When Hg5S4Te (P3m1) is calculated with Stillinger-Weber (force field) (remark: without LO-TO splitting), the highest zone-center phonon is 344 cm⁻¹. We ran r2SCAN on CaPtLi<sub>2</sub> (P4/mmm) (same cell size and shape as CaPtAu<sub>2</sub>) (remark: without LO-TO splitting) and found that its highest zone-center phonon is 425 cm⁻¹. We ran SevenNet-l3i5+D3(BJ) (machine-learned potential) on alpha-As<sub>2</sub>Te<sub>3</sub> (C2/m) (uniaxially strained by -3% along [001]) (remark: without LO-TO splitting) and found that its highest zone-center phonon is 187 cm⁻¹. Experimentally, unstrained As2Te3 (alpha, monoclinic, C2/m) has a highest zone-centre phonon of 200 cm⁻¹ (powder, 300 K, Raman spectroscopy). We ran PBEsol on ordered Si<sub>0.5</sub>Ge<sub>0.5</sub> (P-6m2) (applied [0001]–[11-20] shear of +2.4%) (remark: without LO-TO splitting) and found that its highest zone-center phonon is 460 cm⁻¹. Experimentally, Si0.5Ge0.5 (diamond-type random alloy, Fd-3m) has a highest zone-centre phonon of 490 cm⁻¹ (film, 300 K, Raman scattering). When Sc<sub>2</sub>C (P-3m1) is calculated with PET-OMat-S (machine-learned potential) (remark: without LO-TO splitting), the highest zone-center phonon is 451 cm⁻¹. When AgSn<sub>2</sub> (Fm-3m) (same cell size and shape as CuSn<sub>2</sub>) is calculated with HSE06 (remark: without LO-TO splitting), the highest zone-center phonon is 152 cm⁻¹. We ran r2SCAN on CsCdBiBr6 (P312) (remark: without LO-TO splitting) and found that its highest zone-center phonon is 160 cm⁻¹. When Ti<sub>3</sub>N<sub>4</sub> (R-3m) is calculated with PET-OMat-S (machine-learned potential) (remark: without LO-TO splitting), the highest zone-center phonon is 685 cm⁻¹. When Li<sub>2</sub>Mg (Cmcm) is calculated with HSE06 (remark: without LO-TO splitting), the highest zone-center phonon is 325 cm⁻¹. When ordered ScTe<sub>0.5</sub>S<sub>0.5</sub> (R3m) (+1% isotropic strain within the (11-20) plane) is calculated with PBEsol (remark: without LO-TO splitting), the highest zone-center phonon is 344 cm⁻¹. When RbCrF6 (R-3) (-2.4% biaxial strain in the (0001) plane) is calculated with HSEsol (remark: without LO-TO splitting), the highest zone-center phonon is 701 cm⁻¹. We ran SG4 on SrPdO<sub>3</sub> (P6<sub>3</sub>22) (remark: without LO-TO splitting) and found that its highest zone-center phonon is 608 cm⁻¹. When EuGe2-type BaSi<sub>2</sub> (at 0.5 GPa) is calculated with PET-OMAD-S (machine-learned potential) (remark: without LO-TO splitting), the highest zone-center phonon is 418 cm⁻¹. In the lab, BaSi2 (orthorhombic, Pnma) shows a highest zone-centre phonon of 486 cm⁻¹ (film, Raman microscopy). We ran PET-OMAD-S (machine-learned potential) on LiCdP (P63mc) (remark: without LO-TO splitting) and found that its highest zone-center phonon is 324 cm⁻¹. When ordered ZnSn<sub>0.5</sub>Ge<sub>0.5</sub>Bi<sub>2</sub> (I-4) is calculated with SevenNet-l3i5 (machine-learned potential) (remark: without LO-TO splitting), the highest zone-center phonon is 151 cm⁻¹. When Ag<sub>3</sub>PS<sub>4</sub> (P-43m) is calculated with PET-MAD-S 1.6 (machine-learned potential) (remark: without LO-TO splitting), the highest zone-center phonon is 472 cm⁻¹. We ran r2SCAN+rVV10 on Zr<sub>3</sub>Se<sub>2</sub> (I4/mmm) (remark: without LO-TO splitting) and found that its highest zone-center phonon is 245 cm⁻¹. When K<sub>3</sub>F<sub>2</sub>Br (Immm) is calculated with SevenNet-0 (machine-learned potential) (remark: without LO-TO splitting), the highest zone-center phonon is 215 cm⁻¹. When CoIrGe<sub>2</sub> (Pmn2<sub>1</sub>) (uniaxially strained by -2% along [010]) is calculated with HSE06 (remark: doubtful: it relaxed to a cell whose proportions differ from the given one's by over 8%; without LO-TO splitting), the highest zone-center phonon is 301 cm⁻¹. We ran PBEsol on MgCu<sub>2</sub>SiSeTe<sub>3</sub> (Cm) (remark: without LO-TO splitting) and found that its highest zone-center phonon is 366 cm⁻¹. When WAg<sub>3</sub> (Pmmm) is calculated with SG4 (remark: without LO-TO splitting), the highest zone-center phonon is 188 cm⁻¹. We ran PET-OMAD-S (machine-learned potential) on ε-Au<sub>3</sub>In (at 6 GPa) (remark: without LO-TO splitting) and found that its highest zone-center phonon is 176 cm⁻¹. We ran BEEF-vdW on ordered YSc<sub>0.5</sub>In<sub>0.5</sub>N<sub>2</sub> (P4/mmm) (-0.5% isotropic strain within the (001) plane) (remark: without LO-TO splitting) and found that its highest zone-center phonon is 472 cm⁻¹. We ran PET-OMAD-S (machine-learned potential) on MgSnSe<sub>2</sub> (R-3m) (remark: without LO-TO splitting) and found that its highest zone-center phonon is 229 cm⁻¹.